formula; space group; case; observed; theory; remark; result
CaCuPtO4; Imma; Ag substituting for Cu, 1 in 4; -; r2SCAN; doubtful: the moment doesn't fit the electron count, so bands are partly filled on this k-mesh; "calculated widest gap near the Fermi level 0.371 eV; calculated gap between filled and empty levels 0.000 eV"
CuIn4AlSe8; P-42m; S substituting for Se (next to 1 Al and 2 In), 6.25% S; -; DD-r2SCANH; -; "calculated widest gap near the Fermi level 1.440 eV; calculated gap between filled and empty levels 1.440 eV"
HgZn2SeTe2; P1; neutral Te vacancy (site 1 of 4), 24-atom cell; -; PBEsol0; -; "calculated widest gap near the Fermi level 1.607 eV; calculated gap between filled and empty levels 1.607 eV"
Al4BaS7; Pmn21, No. 31; P substituting for S (site 3 of 4), 1 of 14 replaced; -; HSE06; -; "calculated widest gap near the Fermi level 1.772 eV; calculated gap between filled and empty levels 1.772 eV; net spin moment of the cell 1 μB; largest spin moment on one atom 0.435 μB"
hexagonal GaTe; -; -; GaTe (P63/mmc): smallest direct gap = 1.45 eV (film, optical transmission); v2-sregTM; -; "calculated widest gap near the Fermi level 0.473 eV; calculated gap between filled and empty levels 0.473 eV"
chalcopyrite InCuS2; I-42d, No. 122; Lu substituting for In, 1 of 8 replaced; undoped InCuS2 (chalcopyrite, I-42d): band gap = 1.55 eV; HSE06; -; "calculated widest gap near the Fermi level 1.392 eV; calculated gap between filled and empty levels 1.392 eV"
BiInNa2I6; R3, No. 146; Hf substituting for Bi, 1 of 4 replaced; -; PBEsol; -; "calculated widest gap near the Fermi level 1.406 eV; calculated gap between filled and empty levels 0.000 eV"
Ga6PAs5; P31m, No. 157; -; -; optB88-vdW; -; "calculated widest gap near the Fermi level 0.538 eV; calculated gap between filled and empty levels 0.538 eV"